{"formula": "ordered In0.6Ga0.4P", "sg": "#119", "case": "(100) face, 6.1 Å film", "xc": "DFT-r2SCAN", "ionization potential [eV]": 5.38}
{"formula": "rutile (titanium dioxide)", "case": "(001) face, 8.9 Å film", "xc": "DFT-HSE06", "ionization potential [eV]": 7.40, "experiment": "ionisation energy 7.36 eV (single crystal, (001) face, photoelectron spectroscopy)"}
{"formula": "Mg3H2Cl4", "sg": "#139", "case": "(100) face, 14.6 Å film", "xc": "DFT (LDA)", "ionization potential [eV]": 7.49}
{"formula": "zinc-blende GaAs", "sg": "F-43m", "case": "(110) surface, 22.0 Å film", "xc": "HSE06@PBE", "ionization potential [eV]": 5.25, "experiment": "ionisation energy 5.5 eV (zinc blende, single crystal, (110) face, cleaved in UHV)"}
{"formula": "Rb2LiRhCl6 (rubidium lithium rhodium chloride)", "sg": "#164", "case": "(10-10) face, 11.9 Å film", "xc": "PBE0@PBE", "ionization potential [eV]": 6.80}
{"formula": "tetragonal strontium magnesium tungstate", "case": "(100) face, 5.5 Å film", "xc": "DFT-PBEsol", "ionization potential [eV]": 4.94}
{"formula": "BiAlS3 (bismuth aluminum sulfide)", "sg": "#156", "case": "atomically thin sheet, 2 layers", "xc": "HSEsol", "remark": "doubtful", "ionization potential [eV]": 4.52}
{"formula": "ordered Sn0.5Ge0.25Si0.25", "sg": "#160", "case": "(11-20) face, 4.3 Å film, hydrogen-capped", "xc": "optB86b-vdW", "ionization potential [eV]": 5.06}
{"formula": "Li4PH", "sg": "#88", "case": "(001) face, 15.1 Å film", "xc": "HSE06@PBE", "ionization potential [eV]": 3.85}
{"formula": "NaNCO", "sg": "R3m", "case": "(11-20) surface, 5.2 Å film", "xc": "DFT (LDA)", "ionization potential [eV]": 6.19}
{"formula": "SnPb2Mg3Se6 (tin lead magnesium selenide)", "sg": "#12", "case": "(010) face, 12.4 Å film", "xc": "DFT-PBE", "ionization potential [eV]": 4.37}
{"formula": "Si2GeN4", "sg": "P21/m", "case": "(010) surface, 4.4 Å film", "xc": "DFT-PBEsol", "ionization potential [eV]": 5.95}
{"formula": "GaIn2N2As", "sg": "#156", "case": "(11-20) face, 7.2 Å film", "xc": "DFT-PBEsol", "ionization potential [eV]": 4.75}
{"formula": "ordered In0.5Ga0.5S", "sg": "#160", "case": "atomically thin sheet, 1 layer", "xc": "vdW-DF", "remark": "doubtful", "ionization potential [eV]": 6.35}
{"formula": "Ga6Te2SeS3", "case": "atomically thin sheet", "xc": "DFT-HSE06", "remark": "doubtful: the run may have ended in a false, metastable or unconverged electronic or spin state", "ionization potential [eV]": 6.19}
{"formula": "Sc2O3", "sg": "C2/m", "case": "(100) surface, 5.6 Å film", "xc": "DFT-PBEsol", "ionization potential [eV]": 6.40}
{"formula": "zinc-blende indium antimonide", "sg": "#216", "case": "(110) face, 9.2 Å film", "xc": "DFT-PBE", "ionization potential [eV]": 4.46, "experiment": "ionisation energy 4.77 eV (single crystal, (110) face, 300 K, p-type, 5e14 cm-3, photoelectric emission)"}
{"formula": "ordered Sn0.5Ge0.5O2", "sg": "#65", "case": "(010) face, 16.4 Å film", "xc": "DFT-r2SCAN", "ionization potential [eV]": 7.62}
{"formula": "chlorargyrite (silver chloride)", "case": "(001) face, 8.4 Å film", "xc": "DFT-PBEsol", "ionization potential [eV]": 5.64, "experiment": "AgCl (Fm-3m): ionisation energy 6 eV (photoemission threshold)"}
{"formula": "ordered InSe0.5S0.5", "sg": "#164", "case": "atomically thin sheet, 3 layers", "xc": "r²SCAN+D3(BJ)", "remark": "doubtful", "ionization potential [eV]": 6.09}
{"formula": "Zn2SSe", "sg": "P3m1", "case": "(11-20) surface, 3.9 Å film", "xc": "HSE06@PBE", "ionization potential [eV]": 6.95}
{"formula": "ordered InAs0.5Sb0.5", "sg": "#156", "case": "(11-20) face, 9.0 Å film", "xc": "revPBE+D3(BJ)", "ionization potential [eV]": 4.85}
{"formula": "ordered AlAs0.5P0.5", "sg": "#26", "case": "(010) face, 13.6 Å film", "xc": "DFT-PBEsol", "ionization potential [eV]": 5.37}
{"formula": "titanium nitride iodide", "case": "atomically thin sheet", "xc": "DFT-PBEsol", "ionization potential [eV]": 5.34}